{"formula": "Ta3Nb4", "sg": "I4/mmm", "xc": "r2SCAN", "remark": "without LO-TO splitting", "maximum zone-center phonon frequency (no LO-TO splitting) [1/cm]": 202}
{"formula": "Ni4In5Sn3", "sg": "P-43m", "xc": "LDA", "cell volume per atom [Å³ per atom]": 18}
{"formula": "Ag4Nb", "sg": "I4/m", "xc": "r2SCAN", "cell volume per atom [Å³ per atom]": 17}
{"formula": "HfIn5", "sg": "Cmmm", "xc": "PBEsol", "electronic density of states near the Fermi level (within about 0.2 eV) [states/eV per atom]": 0.540}
{"formula": "Al2Ni3Zn", "sg": "P4/mmm", "xc": "r2SCAN", "lattice parameter a [Å]": 2.856, "c-axis lattice parameter [Å]": 8.592, "ρ_calc [g cm⁻³]": 7.000, "mean nearest-neighbour (NN) spacing [Å]": 2.464}
{"formula": "Ru3V", "sg": "P6_3/mmc", "xc": "SevenNet-l3i5 (machine-learned potential)", "lowest optical phonon frequency at Γ (imaginary shown as negative) [1/cm]": -34.98}
{"formula": "CdNaPSe4", "sg": "I-4", "xc": "r2SCAN", "remark": "doubtful", "effective mass of electrons [m0]": 1.96}
{"formula": "LaO9Sc5", "sg": "Cm", "case": "[010] axis strained by -2.4%, remaining dimensions unchanged", "xc": "PBEsol", "lowest optical phonon frequency at Γ (imaginary shown as negative) [1/cm]": 100.8, "average high-frequency dielectric constant": 5.078, "directionally averaged long-wavelength refractive index": 2.253}
{"formula": "CsF6Fe", "sg": "R-3m", "case": "in the FrFeF6 lattice", "xc": "r2SCAN", "total magnetic moment per atom [μB/atom]": 0.4}
{"formula": "Ge7C", "sg": "Amm2", "xc": "PBEsol+D3(BJ)", "formation energy per atom [eV per atom]": 0.3}
{"formula": "Cu3Sn4", "sg": "C2/m", "case": "shear strain of +2.25% between the [100] and [010] directions", "xc": "LDA", "calculated bandgap energy [eV]": 0.0}
{"formula": "ordered Mg0.25Zn0.75O", "sg": "Cmmm", "case": "-1.6% uniaxial strain parallel to [100]", "xc": "vdW-DF-cx", "energy relative to the unstrained structure [meV/atom]": 1.453, "uniaxial stress (tension positive) [GPa]": -3.420}
{"formula": "ZnTl2SiP4", "sg": "I-42m", "xc": "B3LYP+SOC", "calculated bandgap energy [eV]": 1.2}
{"formula": "AlHf2Pt2Sb", "sg": "I-42d", "xc": "revPBE0", "calculated bandgap energy [eV]": 2.0}
{"formula": "MoNi4Pd", "sg": "F-43m", "xc": "PBEsol+DMFT", "calculated bandgap energy [eV]": 0.0}
{"formula": "GaInPSb", "sg": "P2_1/m", "xc": "r2SCAN", "cell volume per atom [Å³ per atom]": 23}
{"formula": "I6PtSe2", "sg": "P-1", "xc": "rVV10", "lowest optical phonon frequency at Γ (imaginary shown as negative) [1/cm]": 22.60}
{"formula": "Al3GaN3Sb", "sg": "Cm", "xc": "HSE06", "remark": "without LO-TO splitting", "maximum zone-center phonon frequency (no LO-TO splitting) [1/cm]": 834}
{"formula": "ordered K2Te0.5Se0.5", "sg": "P4/mmm", "case": "in the Rb4TeSe lattice", "xc": "PBEsol", "remark": "without LO-TO splitting", "maximum zone-center phonon frequency (no LO-TO splitting) [1/cm]": 129}
{"formula": "LuYO3", "sg": "P2/m", "xc": "PBEsol", "total (electronic + ionic) dielectric constant": 21}
{"formula": "Ag5GeIn", "sg": "P4/mmm", "xc": "PBEsol", "electronic density of states near the Fermi level (within about 0.2 eV) [states/eV per atom]": 0.342}
{"formula": "InN", "sg": "F-43m", "case": "(001) plane strained biaxially by +2.4%", "xc": "PBEsol", "cell volume per atom [Å³ per atom]": 16, "lab value": "unstrained InN (P63mc): volume = 15.39 Å³/atom (diffraction)"}
{"formula": "ordered GeS0.6Te0.4", "sg": "C2/m", "xc": "r2SCAN", "ρ_calc [g cm⁻³]": 5.155, "mean nearest-neighbour (NN) spacing [Å]": 2.595, "lattice parameter a [Å]": 13.04, "b-axis lattice constant [Å]": 3.980, "c-axis lattice parameter [Å]": 10.12, "lattice parameter β (conventional cell) [°]": 118.8}
{"formula": "PtSeSO8", "sg": "Cm", "case": "+0.8% biaxial strain in the (010) plane", "xc": "r2SCAN+D3(BJ)", "longest O bond length in the first coordination shell [Å]": 1.717}
{"formula": "AsNi5Si", "sg": "P4/mmm", "case": "-1% uniaxial strain parallel to [001]", "xc": "r2SCAN", "remark": "without LO-TO splitting", "maximum zone-center phonon frequency (no LO-TO splitting) [1/cm]": 331}
{"formula": "Al2AsIn3Sb4", "sg": "R3m", "xc": "optB88-vdW", "formation energy per atom [eV per atom]": -0.2}
{"formula": "CsYRuH6", "sg": "F-43m", "xc": "revTPSS", "remark": "doubtful", "effective mass of electrons [m0]": 1.56}
{"formula": "InPS3Se", "sg": "P1", "case": "-1.5% uniaxial strain parallel to [001]", "xc": "r2SCAN", "calculated minimum direct energy gap [eV]": 2.641}
{"formula": "LaMgNi2Si2", "sg": "P-3m1", "xc": "PBEsol+DMFT", "largest persistent d-electron local moment in the paramagnet [Bohr magnetons]": 0.055, "max. instantaneous d moment [Bohr magnetons]": 0.957, "quasiparticle mass enhancement": 1.120}
{"formula": "Sr2CaSnTe4", "sg": "P2/m", "xc": "HLE17", "calculated minimum direct energy gap [eV]": 2.355}
{"formula": "AsSc4Te3", "sg": "Cmmm", "xc": "HSE06", "remark": "doubtful: it includes the strain energy of another functional's geometry", "formation energy per atom [eV per atom]": -1.4}
{"formula": "CsKNa2S2", "sg": "P4mm", "xc": "PET-OMat-S (machine-learned potential)", "Hill shear modulus [GPa]": 9.59, "polycrystalline Young's modulus (Hill) [GPa]": 24.89, "single-crystal elastic constant C11 [GPa]": 39.38, "single-crystal elastic constant C12 [GPa]": 7.08, "single-crystal elastic constant C13 [GPa]": 16.34, "single-crystal elastic constant C33 [GPa]": 26.82}